First-principles data

compound, space group, system, lab value, functional, remark, result
monoclinic CsVBr6, C2/m, -, -, PET-OMat-S (machine-learned potential), -, G_VRH 3.51 GPa; Hill-averaged Young's modulus 8.67 GPa; Poisson's ratio from the Hill-averaged bulk and shear moduli 0.235; polycrystalline longitudinal elastic wave velocity v_l 1.689 km/s; transverse elastic wave velocity in the polycrystal 0.994 km/s; Debye temperature from elastic constants 96.92 K
rhombohedral Ti2GaN, R-3m, -, -, WC, doubtful: it includes the strain energy of another functional's geometry, formation energy per atom -1.3 eV/atom
tetragonal AuCuHgSnS4, I-4, -, -, PBE0, -, calculated energy band gap 1.1 eV
orthorhombic Ta3HfC4, Pmmm, keeping the Ta3TiC4 lattice, -, HSE06, -, calculated energy band gap 0.0 eV
rhombohedral Ba2PdSe, R-3m, -, -, vdW-DF2, -, cell volume per atom 39 Å^3/atom
NiN, F-43m, -, -, r2SCAN, -, DOS within ~0.2 eV of E_F 0.871 states/eV per atom; mean carrier speed at the Fermi energy 5.092 10⁵ m/s
tetragonal LaCu2BiO2S2, P4mm, -, -, r2SCAN, -, elastic tensor component C33 110.5 GPa; elastic tensor component C44 26.61 GPa; Poisson's ratio from the Hill-averaged bulk and shear moduli 0.320; polycrystalline longitudinal elastic wave velocity v_l 4.364 km/s; transverse elastic wave velocity in the polycrystal 2.247 km/s; Debye temperature from elastic constants 294.2 K
orthorhombic Ag2Au2TeSe, Cmm2, -, -, r²SCAN+D3(BJ), -, density 8.918 g/cc; average distance from each atom to its closest neighbor 2.558 angstrom; length of lattice vector a 7.795 angstrom; cell parameter along the b axis 8.453 angstrom; unit-cell parameter c 4.613 angstrom; average distance between Ag and its 6 nearest neighbours 2.817 angstrom
monoclinic Sn3S2Se4, Cm, (001) in-plane biaxial strain of +1%, -, DD-r²SCANH, -, calculated direct band gap 1.722 eV
trigonal GaAl2Sb3, P31m, -, -, PBEsol, -, calculated direct band gap 0.468 eV
tetragonal ZrHfMo, I4mm, keeping the ZrNbMo lattice, -, HSE06, -, calculated energy band gap 0.0 eV
BeZn3Te4, I-42m, "+2% biaxial strain in the (001) plane, other dimensions held", -, r2SCAN, -, average distance from each atom to its closest neighbor 2.569 angstrom; shortest bond length from Te to its first coordination sphere 2.504 angstrom; maximum first-shell Te–neighbour separation r_max 2.692 angstrom
cubic BeTe, F-43m, +0.75% [110]/[001] shear strain, -, PBEsol, -, strain energy 0.197 meV atom⁻¹; shear stress component 0.385 GPa
NbCo2Cu, Immm, -, -, vdW-DF3-opt1, -, calculated energy band gap 0.0 eV
BeZnSe2, P-4m2, -, -, PET-OMAD-S (machine-learned potential), -, cell volume per atom 20 Å^3/atom
Ga3PAs2, P3m1, +1% uniaxial strain along [0001], -, r2SCAN, -, cell volume per atom 22 Å^3/atom
tetragonal La2O2Se, I4/mmm, (001) in-plane biaxial strain of -1%, unstrained La2O2Se (P-3m1): volume 20.44 Å³/atom (diffraction), PBEsol, -, cell volume per atom 20 Å^3/atom
trigonal TaPt2S3Se3, P3m1, "ε_[1-100] = -2.4%, uniaxial", -, r²SCAN+D3(BJ), -, cell volume per atom 20 Å^3/atom
cubic Mg4SSe3, Pm-3m, "under uniaxial strain of +1.6% in the [110] direction, other dimensions fixed", -, r2SCAN, -, average distance from each atom to its closest neighbor 2.700 angstrom; shortest bond length from Mg to its first coordination sphere 2.700 angstrom; maximum first-shell Mg–neighbour separation r_max 2.722 angstrom
orthorhombic Au3PS4, Pmn2_1, -, -, MACE-MPA-0 (machine-learned potential), doubtful: it relaxed to a cell whose proportions differ from the given one's by over 8%, formation energy per atom 0.0 eV/atom
cubic Cd6HfO8, Fm-3m, -, -, r2SCAN, -, cell volume per atom 14 Å^3/atom
orthorhombic Mo6B3C, Amm2, (001) in-plane biaxial strain of -0.5%, -, PBEsol, -, lowest ω_opt(Γ) (< 0 if imaginary) 134.2 cm^-1
rhombohedral In4GaP5, R3m, -, -, r2SCAN, -, average electron effective mass 0.10 m_0
hexagonal ZrPtGa, P6_3/mmc, "ε_[11-20] = -0.75%, uniaxial", -, HSE06, -, calculated energy band gap 0.0 eV